LaB6 [Pm-3m]
functional: MACE-MPA-0 (machine-learned potential)
volume: 10.4 Å³ per atom
observed: volume = 10.26 Å³/atom (diffraction)

NaLaTi2O6 [P4/mmm]
functional: MACE-MPA-0 (machine-learned potential)
lowest optical phonon at the zone centre (negative if imaginary): -40.67 cm⁻¹

6H-SeZn [P63mc, No. 186], uniaxially strained by -1.5% along [1-100]
functional: GGA-PBEsol
hole mass (harmonic mean over directions): 0.244 m_e
energy relative to the unstrained cell: 1.369 meV/atom
uniaxial stress, positive in tension: -1.177 GPa
observed: unstrained SeZn (F-43m): hole mass = 0.6 m_e (density-of-states)

Ba2O6ScTa [P4/mmm, No. 123]
functional: GGA-PBEsol
energy of formation: -3.30 eV per atom

Si3C2Ge [Cm]
functional: GGA-PBEsol
energy of formation: 0.19 eV per atom

GaIn5N6 [P3m1, No. 156]
functional: GGA-PBE
lattice constant a: 3.524 Å
lattice constant c: 17.16 Å
density: 6.548 g/cm³
mean distance to the nearest neighbour: 2.126 Å
shortest distance from In to its first shell of neighbours: 2.161 Å
longest distance from In to its first shell of neighbours: 2.206 Å

Ti3Nb2C2N3 [Imm2], -2.25% biaxial strain in the (001) plane, other dimensions held
functional: GGA-PBEsol
density of states within about 0.2 eV of the Fermi level: 0.369 states/eV per atom
energy relative to the unstrained cell: 24.82 meV/atom
mean in-plane stress, positive in tension: -18.27 GPa

CuPt-ordered InGaSb2 [R3m]
functional: MACE-MPA-0 (machine-learned potential)
lowest optical phonon at the zone centre (negative if imaginary): 41.20 cm⁻¹

Al2InP3 [Cmc21, No. 36], (001) biaxial strain, ε = -0.75%
functional: CHGNet 0.3.0 (machine-learned potential)
energy relative to the unstrained cell: 0.518 meV/atom
mean in-plane stress, positive in tension: -0.454 GPa

Al3AsP2 [I-4m2, No. 119]
functional: r2SCAN meta-GGA
volume: 21.2 Å³ per atom

C40 CrSi2
functional: PET-OMat-S+D3(BJ) (machine-learned potential)
remark: without LO-TO splitting
top optical phonon: 488 cm⁻¹
observed: highest zone-centre phonon = 456 cm⁻¹ (single crystal, 295 K, circularly polarised Raman)

ordered Si0.5Ge0.5 [Imm2, No. 44], uniaxially strained by -1.6% along [100]
functional: Tersoff (force field)
volume: 21.1 Å³ per atom

LiNaNbO6Ta [R3, No. 146], under uniaxial strain of +1% in the [1-100] direction, other dimensions fixed
functional: GGA-PBE
mean electron mass: 1.21 electron masses

Al2BFe3 [P4332, No. 212]
functional: GGA-PBE
largest spin moment on one atom: 1.730 μB

BaO6Pb2Sr [Pmma, No. 51], Pmma site ordering, fraction of unlike pairs = 33%
functional: PBEsol+D3(BJ)
remark: doubtful: it includes the strain energy of another functional's geometry
energy relative to the Imm2 order: 2.234 meV/atom

Mo2V2S7Te [P3m1], +2% biaxial strain in the (0001) plane, other dimensions held
functional: PBE+D3(BJ)
density of states within about 0.4 eV of the Fermi level: 0.348 states/eV per atom
spin polarisation near the Fermi level: -27.84 %
largest spin moment on one atom: 0.790 μB
energy relative to the unstrained cell: 9.792 meV/atom
mean in-plane stress, positive in tension: 4.485 GPa